Calculated properties

Calculations on Sr2Ni2SiGe5 (Amm2) with DFT-PBEsol yield a volume of 18 Å³/atom.
Calculations on Hg₂MnZnS₂Se₂ (P1) with DFT-PBEsol yield a hole mass (harmonic mean over directions) of 0.249 m_e, a shear modulus (Hill average) of 17.10 GPa, a Young's modulus (Hill average) of 46.65 GPa, a largest spin moment on one atom of 4.049 μB, a Poisson's ratio (Hill average) of 0.364 and a longitudinal speed of sound in a polycrystal of 3.513 km/s.
Calculations on Sc₃CoIn₂ (P4/mmm) (+2.4% (110) biaxial strain, out-of-plane dimension fixed) with DFT-PBEsol yield a density of states within about 0.2 eV of the Fermi level of 0.572 states/eV per atom, a spin polarisation near the Fermi level of -5.57 %, a largest spin moment on one atom of 0.878 μB and a mean in-plane stress, positive in tension of 4.259 GPa.
Calculations on ordered In₀.₂₅Ga₀.₇₅N (P4̄m2) with HSE12s yield a calculated smallest direct gap of 2.188 eV. As measured, In0.25Ga0.75N (alloy, wurtzite, P63mc) has a band gap of 2.71 eV (film, spectroscopic ellipsometry).
With PET-OMAD-S (machine-learned potential), we obtain for ScAgSn₂ (P4/mmm) a lowest optical phonon at the zone centre (negative if imaginary) of 79.79 cm⁻¹.
With DFT (r2SCAN), we obtain for Pt₃Rh (Pm3̄m) a density of states within about 0.2 eV of the Fermi level of 1.743 states/eV per atom and a mean Fermi velocity of 3.190 10⁵ m/s.
With r²SCAN+rVV10+SOC, we obtain for SnPtS₂Te₂ (P2/m) (uniaxial [100] strain of -1.2%) an energy relative to the unstrained cell of 0.272 meV/atom and a uniaxial stress, positive in tension of -0.231 GPa.
With DFT-PBEsol, we obtain for chalcopyrite CuAlSe₂ (I4̄2d) (remark: without LO-TO splitting) a top optical phonon of 360 cm-1.